Calculated properties

Ag₂CdSnS₄ [Pm] / HSE06 / computed E_g (direct) 0.42 eV
Li₆Cu₈ZnMo₁₂O₄₈ [P1] / r²SCAN / computed E_g (direct) 0.66 eV
monoclinic Sr₂ScSbO₆ / HSE06 / computed E_g (direct) 5.79 eV
monoclinic digallium trisulfide / r²SCAN+rVV10 / computed E_g (direct) 2.34 eV [measured: band gap 3.2 eV]
calcium metagermanate perovskite [Pnma] / HSE06 / computed E_g (direct) 3.98 eV / computed band gap in the presence of spin-orbit coupling 3.91 eV / density 5.17 g/cc / E_compound − E_competing phases 95 meV per atom [measured: density 5.17 g/cm³ (perovskite)]
bromine mononitrate (NO₃Br) [P2₁2₁2₁] / HSE06 / computed E_g (direct) 3.75 eV / computed band gap in the presence of spin-orbit coupling 3.65 eV
monoclinic strontium metaniobate / r²SCAN / computed E_g (direct) 3.53 eV [measured: band gap 4.18 eV (powder, UV-vis diffuse reflectance absorption edge)]
LiFeSnO₄ [Imma] / HSE06 / computed E_g (direct) 3.03 eV / density 5.09 g/cc / E_compound − E_competing phases 39 meV per atom [measured: LiFeSnO4 (ramsdellite, Pnma): density 5.32 g/cm³ (powder, high-temperature form)]
gadolinium oxytelluride (Gd₂O₂Te) [I4/mmm] / HSE06 / computed E_g (direct) 2.33 eV
RbMgBO3 [P213] / HSE06 / computed E_g (direct) 6.34 eV
Sc3IrO7 [C2221] / HSE06 / computed E_g (direct) 1.61 eV
Sb₂TeSe₂ [R3m] / r²SCAN+rVV10 / computed E_g (direct) 0.55 eV
La(CN₂)F [Cmcm] / r²SCAN / computed E_g (direct) 3.12 eV
Ag₂CdO₄ [I4₁/amd] / HSE06 / computed E_g (direct) 2.27 eV / computed band gap in the presence of spin-orbit coupling 1.99 eV
chromium(III) tantalate (CrTaO₄) [I4₁md] / HSE06 / computed E_g (direct) 4.04 eV / computed band gap in the presence of spin-orbit coupling 4.00 eV [measured: CrTaO4 (alloy, P42/mnm): band gap 2.82 eV (UV-vis diffuse reflectance)]
AgGe₂Te₃ [P-1] / HSE06 / computed E_g (direct) 1.09 eV